| Formula | Symmetry | System | Functional | Remark | Result | measured |
|---|---|---|---|---|---|---|
| spinel Sc2MnSe4 | - | - | PBEsol | - | cell volume per atom 23.5 Å³ per atom | - |
| tetragonal ordered BaHf0.5Zr0.5O3 | P4/mmm, tetragonal | - | LDA | doubtful: it includes the strain energy of another functional's geometry | formation enthalpy -3.86 eV atom⁻¹ | - |
| rhombohedral ordered Si0.5Ge0.5 | R3m, rhombohedral | +1% (0001) biaxial strain | r2SCAN | - | calculated energy gap 0.59 eV | Si0.5Ge0.5 (alloy, amorphous): optical gap 1.43 eV (film, hydrogenated a-Si,Ge:H, about 50 at.% Ge, magnetron sputtered, Tauc plot) |
| HfZrW2Re2 | Imm2 | - | PBEsol | - | formation enthalpy -0.27 eV atom⁻¹ | - |
| trigonal W2SnS6 | P3m1, trigonal | - | r²SCAN+rVV10 | - | D(E) averaged from about 0.2 eV below to about 0.2 eV above E_F 0.044 states/eV per atom | - |
| SnGeSiN4 | Pm | - | PBEsol | - | cell volume per atom 12.9 Å³ per atom | - |
| hexagonal LaIBr | P6_3mc, hexagonal | - | PBE+D3(BJ) | - | cell volume per atom 35.9 Å³ per atom | - |
| monoclinic CoAu2Cu | C2/m, monoclinic | - | EAM (force field) | - | Hill-averaged shear modulus G_H 40.33 GPa; VRH Young's modulus 111.3 GPa; ν_VRH 0.380; longitudinal wave velocity of the polycrystalline aggregate 3.736 km/s; S-wave velocity of the polycrystalline material 1.645 km/s; Θ_D (elastic) 227.3 K | - |
| orthorhombic MgSiAs2O8 | Amm2, orthorhombic | - | TPSS | doubtful | hole eff. mass (directional harmonic avg.) 2.921 mₑ | - |
| tetragonal CaNi2GaSi | I4mm, tetragonal | - | PBE | - | cell volume per atom 16.4 Å³ per atom | - |
| monoclinic TaVO5 | P2_1/m, monoclinic | - | r2SCAN | - | formation enthalpy -2.77 eV atom⁻¹ | - |
| orthorhombic HfPtSi2 | Pmn2_1, orthorhombic | under biaxial strain of -3.6% in the (001) plane, other dimensions fixed | rev-vdW-DF2 | - | D(E) averaged from about 0.2 eV below to about 0.2 eV above E_F 0.272 states/eV per atom | - |
| L12 LuAl3 | Pm-3m, cubic | +1% (001) biaxial strain | PBEsol | - | density ρ 5.800 g/cm³; average distance from each atom to its closest neighbor 2.951 Å; distance from lutetium to the closest atom in its first coordination shell 2.951 Å; maximum first-shell bond length around lutetium 2.974 Å; lattice strain Δd/d_0 of the (001) planes -0.555 % | - |
| trigonal ZrSn3S4Se4 | P3m1, trigonal | - | PET-MAD-S 1.6+D3(BJ) (machine-learned potential) | - | lowest Γ-point phonon frequency excluding acoustic modes (imaginary reported as negative) 17.41 cm-1 | - |
| tetragonal AlWCo6 | P4/mmm, tetragonal | - | LDA | - | formation enthalpy -0.24 eV atom⁻¹ | - |
| SnTiSe4 | - | 2D sheet | RPBE+SOC | - | D(E) averaged from about 0.2 eV below to about 0.2 eV above E_F 0.201 states/eV per atom | - |
| monoclinic Sc2In2Al3N7 | Cm, monoclinic | -0.75% (001) biaxial strain | PBEsol | - | electron band mass 0.80 mₑ | - |
| rhombohedral InGa2P3 | R3, rhombohedral | at 4.5 gigapascals | TASK | - | hole eff. mass (directional harmonic avg.) 0.310 mₑ | - |
| triclinic ordered Hf0.75Zr0.25O2 | P1, triclinic | P1 ordered phase, 41% dissimilar pairs | r2SCAN | doubtful: it includes the strain energy of another functional's geometry | total energy minus that of the P1 configuration in which 50% of pairs are unlike 0.271 meV/atom | - |
| trigonal ScYAl2O6 | P-3m1, trigonal | - | MACE-MPA-0 (machine-learned potential) | - | bulk modulus 174 GPa | - |
| trigonal Ba2TiVS6 | P-3m1, trigonal | - | LDA | - | density ρ 4.519 g/cm³; average distance from each atom to its closest neighbor 2.540 Å; cell length a 6.598 Å; lattice parameter c 5.516 Å; average of the 6 shortest interatomic distances from the V site 2.345 Å | - |
| tetragonal In2GaP3 | I-4m2, tetragonal | -1% (110) biaxial strain | PET-MAD-S 1.6 (machine-learned potential) | - | energy difference ΔE with respect to the unstrained lattice 1.355 meV/atom; mean biaxial stress (tension positive) -0.964 GPa | - |
| trigonal Ge2Sc2Te5 | P3m1, trigonal | - | PET-OMat-S (machine-learned potential) | doubtful: it includes the strain energy of another functional's geometry | total energy minus that of the P-3m1 configuration in which 29% of pairs are unlike -21.91 meV/atom | - |
| Ag4OS | P-43m | - | PBE | - | cell volume per atom 22.3 Å³ per atom | - |
| monoclinic ordered In0.5Ga0.5SbN2 | Pm, monoclinic | - | MACE-MPA-0 (machine-learned potential) | - | cell volume per atom 17.6 Å³ per atom | - |
| cubic GdPd3 | Pm-3m, cubic | +0.8% (110) biaxial strain | r2SCAN | doubtful | D(E) averaged from about 0.2 eV below to about 0.2 eV above E_F 0.335 states/eV per atom; spin polarisation in the vicinity of the Fermi level -1.64 % | - |
| ZrO2 | Pca21 | -1.2% uniaxial strain along [001] | PBE | - | calculated energy gap 3.97 eV | unstrained ZrO2 (phase not stated): band gap 5.8 eV (indirect) |
| zinc-blende GaP | F-43m | - | HSE06@PBE | - | calculated energy gap 2.23 eV | band gap 2.3 eV (zincblende, 300 K) |
| hexagonal MoP | P-6m2, hexagonal | under biaxial strain of -3% in the (10-10) plane, other dimensions fixed | PET-OMAD-S (machine-learned potential) | without LO-TO splitting | highest optical phonon frequency at Γ 453 cm-1 | unstrained MoP (P-6m2): highest zone-centre phonon 409 cm⁻¹ (single crystal, Raman at room temperature) |
| tetragonal ordered KCl0.8I0.2 | P4/mmm, tetragonal | - | PET-MAD-S 1.6 (machine-learned potential) | - | Hill-averaged shear modulus G_H 8.12 GPa; VRH Young's modulus 20.67 GPa; elastic stiffness constant C11 24.62 GPa; elastic stiffness constant C12 11.81 GPa; elastic stiffness constant C13 5.04 GPa; elastic stiffness constant C33 44.97 GPa | - |
| TaTiMo2Se8 | - | 2D sheet | LDA | - | D(E) averaged from about 0.2 eV below to about 0.2 eV above E_F 0.667 states/eV per atom | - |
| hexagonal Si3N4 | P6_3/m, hexagonal | at the lattice parameters of Ge3N4 | PBE | - | calculated direct band gap 2.842 eV | unstrained Si3N4 (γ, spinel, Fd-3m): band gap 5.05 eV (direct) |